Calculated properties

CuAlSe2 in P42/m by GGA-PBEsol => E_form -0.47 eV/atom
epsilon-dititanium nitride by GGA-PBEsol => E_form -1.47 eV/atom [experiment: formation enthalpy -397.4 kJ/mol (handbook value quoted as experimental)]
triclinic Sn4Rh2LaCa in P-1 by HSE => E_form -0.84 eV/atom
tetragonal PtCo2Fe in I-4m2 by HSE (remark: doubtful: it includes the strain energy of another functional's geometry) => E_form -0.31 eV/atom
CaBi2F8 in I4/mmm by r²SCAN => E_form -2.99 eV/atom
triclinic Sn7InAu4Pd2 in P1 by PET-OMAD-S (machine-learned potential) => E_form -0.28 eV/atom
tetragonal In2PdRhLa in P4/nmm by r²SCAN+rVV10 => E_form -0.70 eV/atom
orthorhombic MgCa3S2O2 in Cmmm by r²SCAN => E_form -2.35 eV/atom
monoclinic Bi2Sb2SeTe5 in P2/m by DFT-LDA => E_form -0.18 eV/atom
ZrRuAl in P-62m by MS-B86bl (remark: doubtful: it includes the strain energy of another functional's geometry) => E_form -0.64 eV/atom
tetragonal BaPbSrBN3 in I4/mmm by PET-MAD-S 1.6 (machine-learned potential) => E_form -0.71 eV/atom
monoclinic PbSn2Cd3As3Sb3 in Cm by PET-OMat-S (machine-learned potential) => E_form -0.02 eV/atom
tetragonal In2AgMnS4 in I-42m by GGA-PBEsol => E_form -0.40 eV/atom
monoclinic Zr2Hf2Se3STe4 in Cm by SevenNet-0 (machine-learned potential) (remark: doubtful: it includes the strain energy of another functional's geometry) => E_form -1.09 eV/atom
Mg2La3In4 in C2/m by DFT-LDA (remark: doubtful: it includes the strain energy of another functional's geometry) => E_form -0.48 eV/atom
WMo2Se4Te2 in Cm, sheet, 1 layer by rev-vdW-DF2 => E_form -0.40 eV/atom
rhombohedral ordered Sn0.1875Si0.3125Ge0.5 in R3m by r²SCAN => E_form 0.08 eV/atom
ZnCd4Se2Te3 in Cm by HSE => E_form -0.64 eV/atom
trigonal Al3CuNi in P3m1 by r²SCAN => E_form -0.46 eV/atom
orthorhombic Mo10Nb3TiTa2 in Amm2 by r²SCAN+SOC (remark: doubtful: it includes the strain energy of another functional's geometry) => E_form -0.13 eV/atom
orthorhombic Ni3RuSi2 in Pmc2_1 by r²SCAN => E_form -0.54 eV/atom
monoclinic Ga2Ni5Pt2 in C2/m by MACE-MPA-0 (machine-learned potential) => E_form -0.29 eV/atom
monoclinic Ti2NbTe6 in C2/m by r²SCAN+SOC (remark: doubtful: it includes the strain energy of another functional's geometry) => E_form -0.70 eV/atom
monoclinic Al4GaPAs4 in Cm by PET-OMAD-S (machine-learned potential) => E_form -0.43 eV/atom